| Compound | Space group | Case | Theory | Remark | Theoretical min. direct gap [eV] | experiment |
|---|---|---|---|---|---|---|
| GeC | No. 156 | -4.5% biaxial strain in the (0001) plane, other dimensions held | HSE06@PBE | - | 4.315 | - |
| InBa2NbO6 | No. 123 | - | PBEsol | doubtful: the gap is so narrow that the bands may be crossed or inverted | 1.424 | - |
| c-ZrO2 | - | - | GW (G0W0 from PBE) | - | 5.215 | ZrO2 (monoclinic, P21/c): smallest direct gap = 5.3 eV (electron energy loss spectroscopy) |
| ordered Cd0.5Zn0.5Ga2O4 | No. 216 | - | LDA | - | 2.033 | - |
| In2AlN3 | No. 186 | - | HSE06 | - | 1.400 | - |
| GaN | P63/mmc | - | GW (G0W0 from LDA) | - | 2.980 | GaN (wurtzite, P63mc): band gap = 3.42 eV |
| CdSb-type ZnSb | - | +2% uniaxial strain along [100], other dimensions held | r²SCAN | - | 0.625 | - |
| MgSn2O3 | No. 11 | - | r2SCAN+rVV10 | - | 1.628 | - |
| TiO2 | No. 180 | +2% biaxial strain in the (10-10) plane | GW (G0W0 from PBE) | - | 5.402 | unstrained TiO2 (anatase, I41/amd): smallest direct gap = 3.5 eV |
| InBN2 | No. 115 | - | r2SCAN+D3(BJ) | - | 1.150 | - |
| Ga4TeSe3 | P3m1 | at 2 GPa | HSE06@PBE | - | 1.139 | - |
| 3C-SiC | No. 216 | -1.5% uniaxial strain along [110] | GFN1-xTB (tight binding) | - | 3.754 | unstrained SiC (3C, F-43m): smallest direct gap = 5.8 eV (X5v-X1c critical point transition, assigned with band calculation, reflectivity) |
| LiScCo4Se8 | No. 216 | - | HSE06 | - | 1.837 | - |
| wurtzite ZnTe | No. 186 | - | r²SCAN | - | 1.954 | ZnTe (P63mc): band gap = 2.3 eV (nanostructure, micro-photoluminescence of single nanowires at room temperature) |
| ordered GeS0.5Se0.5 | - | two-dimensional crystal, -2.4% biaxial strain in its plane | PBE | - | 1.350 | - |
| HfSn2GeO8 | No. 47 | +1.6% biaxial strain in the (100) plane, other dimensions held | PBEsol | - | 0.945 | - |
| SnSSe | - | two-dimensional crystal, +2.4% uniaxial strain along a shortest lattice vector | PBEsol+SOC | - | 1.340 | - |
| ordered Cd0.5Zn0.5S | No. 164 | - | HSE06 | - | 2.534 | - |
| Sn2CO6 | No. 21 | - | PBE0@PBE | - | 4.323 | - |
| ordered Hf0.5Zr0.5O2 | No. 115 | +1.6% biaxial strain in the (001) plane | GW (G0W0 from LDA) | - | 5.819 | - |
| ordered ZnSn0.5Ge0.5O3 | No. 146 | - | GLLB-SC | - | 4.175 | - |
| Y3Sc4GaN8 | Pmmm | +1% uniaxial strain along [100] | HSE06+D3(BJ)-ATM | - | 1.131 | - |
| Ga3PAs2 | No. 156 | at 2 GPa | PBE | - | 0.613 | - |
| Ge2Y2Te5 | No. 164 | -1.5% uniaxial strain along [1-100], other dimensions held | rev-vdW-DF2 | - | 0.907 | - |
| α-cristobalite-like CO2 | - | - | GLLB-SC | - | 10.61 | - |
| ordered CsSn0.5Ge0.5Br3 | No. 83 | - | PBE0@PBE | - | 1.508 | CsSn0.5Ge0.5Br3 (alloy, Pm-3m): band gap = 1.9 eV (diffuse reflectance) |
| beta-Si3N4 | - | +1% biaxial strain in the (10-10) plane | PW91 | - | 4.219 | unstrained Si3N4 (Fd-3m): band gap = 4.85 eV (powder, soft X-ray emission and absorption) |
| GaS | No. 187 | - | PBE | - | 1.608 | GaS (hexagonal, P63/mmc): smallest direct gap = 3.05 eV |
| CuAu-ordered GaAlN2 | P-4m2 | +4.5% shear strain between [110] and [001] | HSE06@PBE | - | 4.036 | - |
| Nowotny–Juza LiZnAs | - | - | HSE06@PBE | - | 1.554 | band gap = 1.51 eV |
| SrTaSbO6 | F-43m | - | PBE | - | 2.026 | - |
| LiAgTaNbO6 | R3 | +2% uniaxial strain along [1-100] | r²SCAN | - | 2.389 | - |